Simulation summary

Crystal & Symmetry & System & experiment & Theory & Average volume per atom [Å³ per atom] \\
\hline
Sr$_2$MoO$_5$ & P1 & - & - & HSE06 & 16.6 \\
BaPdIn$_2$Ge & I4mm & - & - & r²SCAN & 25.0 \\
Ba2CrNbO6 & P63/mmc & - & - & r²SCAN & 13.4 \\
Li$_2$TeO$_3$ & C2/c & - & Li2TeO3 (C2/m): volume 27.53 Å³/atom (diffraction) & r²SCAN+D4 & 13.3 \\
BiRu$_2$O$_6$ & P-31m & - & - & r²SCAN & 12.8 \\
ZrTiN2 & R-3m & - & - & r²SCAN & 10.8 \\
wurtzite-derived ZnTiN$_2$ & - & - & - & r²SCAN & 12.0 \\
Ag$_2$BeSnSe$_4$ & I-42m & - & - & r²SCAN+rVV10 & 24.1 \\
Ba$_{24}$GeNb$_{15}$O$_{64}$ & R3m & - & - & r²SCAN & 17.4 \\
TiSi2O6 & C2/c & - & - & r²SCAN+rVV10 & 13.3 \\
Dy$_2$Co$_2$In & Cmmm & - & - & r²SCAN & 20.8 \\
monazite-type PbSeO$_4$ & - & - & volume 14.95 Å³/atom (diffraction) & r²SCAN+rVV10 & 14.8 \\
Y$_7$InV$_8$O$_{32}$ & I-4 & - & - & r²SCAN & 11.7 \\
Ti2Ni-type Hf$_2$Co & - & - & - & r²SCAN & 17.8 \\
ordered CdTe$_{0.2}$S$_{0.8}$ & I-4 & - & - & r²SCAN+rVV10 & 26.7 \\
SrRh4Sb12 & Im-3 & - & - & r²SCAN & 24.4 \\
YAM (Y$_4$Al$_2$O$_9$) & - & - & volume 13.60 Å³/atom (293 K, diffraction) & r²SCAN+rVV10 & 13.5 \\
Rb$_2$Hg$_3$Se$_4$ & Ibam & - & - & r²SCAN+rVV10 & 30.3 \\
Mg14AgIn & P4/mmm & - & - & r²SCAN & 21.9 \\
Ce$_3$B$_2$N$_4$ & Immm & - & volume 13.40 Å³/atom (diffraction) & r²SCAN & 13.0 \\
Sr$_3$NiRhO$_6$ & R-3c & - & - & r²SCAN & 13.3 \\
MnZnAs & P2$_1$/m & - & - & r²SCAN & 16.3 \\
Sr$_6$ZnHf(BO$_3$)$_6$ & R-3 & - & - & r²SCAN & 12.2 \\
tetragonal LaVO$_4$ & - & treated as non-magnetic & LaVO4 (P21/c): volume 13.91 Å³/atom (diffraction) & r²SCAN & 15.2 \\